First-principles data

Within PBEsol, Nb2Se3 (P21/m, monoclinic) is found to have a shear modulus of 52 GPa and a Young's modulus E of 130 GPa.
La8GeSb5 (I-4) was studied in r2SCAN+rVV10, where its density equals 6.64 g/cm3, its formation energy with respect to competing phases equals 4 meV/atom, its cohesion energy equals 4.96 eV atom⁻¹ and its electronic DOS g(EF) equals 1.10 per eV per atom.
LiAgGa2Se4 (I-4) was studied in r2SCAN+rVV10, where its density equals 4.99 g/cm3, its formation energy with respect to competing phases equals -1 meV/atom and its cohesion energy equals 3.49 eV atom⁻¹.
LuPdGe (P-62m, hexagonal) was studied in r²SCAN, where its volume equals 18.3 A^3/atom.
Within r²SCAN, KMn2N2 (I4/mmm, tetragonal) is found to have a volume of 15.1 A^3/atom.
Within r2SCAN+rVV10, rock-salt BaO (Fm-3m) is found to have an E_f of -2.83 eV atom⁻¹. Experimentally, it has a formation enthalpy of -548 kJ/mol (quoted experimental value).
YZr4N4 (C2/m, monoclinic) was studied in r²SCAN, where its density equals 6.72 g/cm3, its formation energy with respect to competing phases equals 38 meV/atom, its cohesion energy equals 6.84 eV atom⁻¹ and its electronic DOS g(EF) equals 0.44 per eV per atom.
Within r²SCAN, the (21-31) facet of V8Ga (R-3, rhombohedral) is found to have an E_surf of 2.44 J/m2.
Within r²SCAN, Ca2Sb (I4/mmm, tetragonal) is found to have a total magnetic moment per atom of 0.00 Bohr magnetons per atom.
Li3HgN (Pm-3m, cubic) was studied in r²SCAN, where its theoretical electronic band gap equals 0.00 eV.
Within r²SCAN, MgZr2O5 (Cmcm) is found to have a K0 of 154 GPa.
The (11-20) facet of titanium monoselenide (P-6m2, hexagonal) was studied in r²SCAN, where its workfunction equals 3.77 eV.
Within derived from the RPA on the spins' coupling (on r2SCAN+U's orbitals), BaY2NiO5 (Immm, orthorhombic) is found to have a RPA energy of the ferromagnetic state relative to the most stable antiparallel order of 57 meV per magnetic atom.
Bi2In2Te5 (P-3m1, trigonal) was studied in HSEsol, where its volume equals 31.4 A^3/atom.
CuPS (Pbcn, orthorhombic) was studied in r²SCAN, where its weight loss as sulfur in the first decomposition step equals 5.1 %.
Within r²SCAN, the (10-11) facet of LiFe6Ge6 (P6/mmm, hexagonal) is found to have an E_surf of 1.44 J/m2.